| Formula | Space group | System | Method | Remark | Result | observed |
|---|---|---|---|---|---|---|
| NiH | - | (001) film, about 11 Å thick | WC | - | theoretical band gap 0.0 eV | - |
| B1 YN | - | (110) face, 8.6 Å thin film | DFT-PBEsol | - | surface energy γ 2.5 J m⁻² | - |
| Fe₃Co₂Ni | Cmmm, no. 65 | (010) face, 17.5 Å thin film | EAM (force field) | - | surface energy γ 1.7 J m⁻² | - |
| Tl₅RbCl₅Br | Pmmm, no. 47 | neutral missing Cl atom (v_Cl) (site 1 of 3), vs. pure elements, 24 atoms/cell | DFT (LDA) | doubtful | formation energy E_f 3.4 eV | - |
| SiO₂ | - | (0001) surface slab, roughly 7 Å in thickness, outermost O sites occupied by Se | HSE06@PBE | - | theoretical band gap 3.5 eV | - |
| MoP | P6₃/mmc, no. 194 | - | DFT-PBEsol | - | near-Fermi-level density of states (DOS, window half-width ≈ 0.2 eV) 0.431 states/eV per atom; average electron speed at the Fermi level 5.969 10⁵ m/s | - |
| NiSi | Pmmn, no. 59 | (110) face, 8.8 Å thin film | DFT (LDA) | - | near-Fermi-level density of states (DOS, window half-width ≈ 0.2 eV) 0.235 states/eV per atom | - |
| WMoO2S2 | P-6m2 | N substituting for S, 1 in 8 | PET-MAD-S 1.6 (machine-learned potential) | doubtful: it includes the strain energy of another functional's geometry | substitutional energy 0.8 eV | - |
| Ga₄Al₃As₇ | Cm, no. 8 | neutral missing Ga atom (v_Ga) (site 4 of 4), cell size N_atoms = 42 | DFT-PBE | - | maximum local spin moment 0.116 μB | - |
| AgCuIn₄ | I422, no. 97 | neutral In on the Cu site (In_Cu), vs. pure elements, 24 atoms/cell | DFT-r2SCAN | - | formation energy E_f 0.3 eV | - |
| YTaO₄ | P2/c, no. 13 | - | DFT-PBEsol | - | theoretical smallest direct gap 4.454 eV | YTaO4 (C2/c): band gap 5.0 eV (transmittance) |
| PbGe | P3m1 | Bi substituting for Pb (site 1 of 3), 1 in 12 | DFT-PBEsol | - | unit-cell edge length a 3.894 Å; c 11.96 Å; average bond length at the dopant site (13 nearest neighbors) 3.557 Å; volumetric strain based on volume per atom -0.263 % | - |